| compound | space group | case | experiment | functional | remark | result |
|---|---|---|---|---|---|---|
| InBNSb (11-20) | #156 | slab thickness = 3.6 Å | - | rev-vdW-DF2 | - | surface energy 0.4 J/m2 |
| In2NAs | P3m1 | O substituting for N, 1 in 9 | - | DFT-PBEsol | - | lattice constant a 3.890 Å; lattice constant c 6.536 Å; mean distance from the doped site to its 4 nearest neighbours 2.352 Å; change in volume per atom 0.901 % |
| cubic Laves phase Rh2Ca | - | neutral point defect V(Rh), supercell of 24 atoms, under calcium-rich conditions | - | DFT-PBEsol | doubtful: it includes the strain energy of another functional's geometry | formation energy 0.9 eV |
| TiSi2 (010) | #71 | slab thickness = 5.1 Å | TiSi2 (Fddd): work function = 4 eV | RPBE | - | work function 4.1 eV |
| akimotoite (MgSiO3) | R-3 | (0001) surface, 4.6 Å film | - | revTPSS | - | ionization energy 4.3 eV |
| Li2InAlS4 | I-4 | neutral In-on-Al antisite, 32-atom cell, from the pure elements | - | PW91 | doubtful: it includes the strain energy of another functional's geometry | formation energy 1.7 eV |
| BiAl2Ni4Sb | #6 | - | - | PET-OMat-S (machine-learned potential) | - | volume 15 Å³/atom |
| wurtzite SiGe | P63mc | (11-20) surface, 7.8 Å film, hydrogen-capped | - | DFT (LDA) | doubtful: it includes the strain energy of another functional's geometry | surface energy relative to the bulk and H2 molecules 0.205 J/m² |
| FeB-type TiSi | Pnma | - | - | DFT (LDA) | - | volume 14 Å³/atom |
| NbVC2 | #187 | - | - | PET-OMat-S (machine-learned potential) | - | formation energy -0.1 eV/atom |
| B2 RuSi | - | - | - | DFT-PBE | doubtful | density of states within about 0.4 eV of the Fermi level 0.163 states/eV per atom |
| InCuSe2 | #31 | - | InCuSe2 (I-42d): volume = 24.26 Å³/atom (diffraction) | PET-MAD-S 1.6 (machine-learned potential) | - | volume 25 Å³/atom |
| NbTaK2O6 | #123 | - | - | DFT (LDA) | - | lattice constant a 3.953 Å; lattice constant c 7.906 Å |
| SnPb2Cs4GeI12 | #6 | - | - | revPBE | doubtful: it includes the strain energy of another functional's geometry | energy of mixing from Cs2PbSnI6 and Cs2PbGeI6 in the Pmc21 structure 0.619 meV/atom |
| Cr2CdSe4 spinel | - | - | - | DFT (LDA) | - | calculated gap between filled and empty levels 0.121 eV |
| GePtS2Se2 | #10 | sheet, 2 layers thick | - | HSEsol | - | electron affinity 4.8 eV |